According to DFT-r2SCAN, Ra₄Bi₂O₉ (space group P-1) has a mean atomic volume of 19 Å3/atom.
At the r2SCAN+rVV10 level, CuAuTa₂Se₅ (space group P3m1) shows a mean atomic volume of 21 Å3/atom.
According to DFT-r2SCAN, Hf₃Mn₂GaN (space group Imma) has a mean atomic volume of 15 Å3/atom.
According to DFT-r2SCAN, SrVO3F (space group P21/m) has a mean atomic volume of 15 Å3/atom.
At the r2SCAN+U level, AgCo2O4 (space group P2/m) shows a mean atomic volume of 12 Å3/atom.
At the DFT-r2SCAN level, Y₂ZnGeO₆ (space group I4₁/a) shows a mean atomic volume of 12 Å3/atom.
At the DFT-r2SCAN level, NaAgF₂ (space group P6₃/mmc) shows a mean atomic volume of 13 Å3/atom.
At the DFT-r2SCAN level, ScAgSn (space group P4/nmm) (NSP calculation) shows a mean atomic volume of 22 Å3/atom. In experiments on ScAgSn (P-62m), the volume is 20.94 Å³/atom (293 K, diffraction).
According to r2SCAN+rVV10, gallium(I) selenide (space group Pc) has a mean atomic volume of 23 Å3/atom.
At the DFT-PBEsol level, YFe₂Ge₂ (space group I4/mmm) shows a mean atomic volume of 16 Å3/atom.
According to DFT-r2SCAN, ZnMoN₂ (space group P-6m2) has a mean atomic volume of 11 Å3/atom.
According to r2SCAN+rVV10, MgRu₂Se₅ (space group Pca2₁) has a mean atomic volume of 19 Å3/atom.
At the DFT-r2SCAN level, MgNb2N4 (space group Cm) shows a mean atomic volume of 12 Å3/atom.
According to DFT-r2SCAN, Zn3WO6 (space group C2/c) has a mean atomic volume of 11 Å3/atom.
At the DFT-r2SCAN level, In₂RuO₅ (space group P-3m1) shows a mean atomic volume of 13 Å3/atom.
At the HSE06+D3 level, PtWCl₆ (space group C2/m) shows a mean atomic volume of 24 Å3/atom.
According to DFT-r2SCAN, Mn₃Al₅ (space group I4/mmm) has a mean atomic volume of 14 Å3/atom.
According to DFT-r2SCAN, AlB₈ (space group C2/m) has a mean atomic volume of 8 Å3/atom.
According to DFT-r2SCAN, Ga₂ZrO₃ (space group P2₁/c) has a mean atomic volume of 14 Å3/atom.
At the r2SCAN+rVV10 level, Zn2MnWS6 (space group P-3) shows a mean atomic volume of 19 Å3/atom.
According to r2SCAN+rVV10, GaAlS3 (space group P-3m1) (no spin) has a mean atomic volume of 18 Å3/atom.
According to r2SCAN+rVV10, MnCoIrSi (space group F-43m) has a mean atomic volume of 12 Å3/atom.
At the DFT-r2SCAN level, Sr₃La₂Sb₄ (space group R3) shows a mean atomic volume of 36 Å3/atom.
According to r2SCAN+rVV10, BSF (space group Pca21) (no spin) has a mean atomic volume of 14 Å3/atom.
According to r2SCAN+rVV10, ScTeI₇ (space group P-1) has a mean atomic volume of 40 Å3/atom.
At the DFT-r2SCAN level, Hf₂TiN₄ (space group Pnma) shows a mean atomic volume of 11 Å3/atom.
At the r2SCAN+rVV10 level, cobalt(II) sulfide (space group R3m) (NSP calculation) shows a mean atomic volume of 13 Å3/atom. As measured, CoS (P63/mmc) has a volume of 12.66 Å³/atom (diffraction).
At the DFT-r2SCAN level, Ta₈Mn₇In₅ (space group P4/mmm) shows a mean atomic volume of 17 Å3/atom.
At the r2SCAN+rVV10 level, GaSiSb (space group I4₁md) shows a mean atomic volume of 25 Å3/atom.
At the r2SCAN+U level, Ti₃SiO₆ (space group P-1) shows a mean atomic volume of 12 Å3/atom.
According to DFT-r2SCAN, Co₃Zn₃Ge₄ (space group Im-3m) has a mean atomic volume of 14 Å3/atom.
According to r2SCAN+U, TiW₂O₆ (space group Pbcn) has a mean atomic volume of 11 Å3/atom.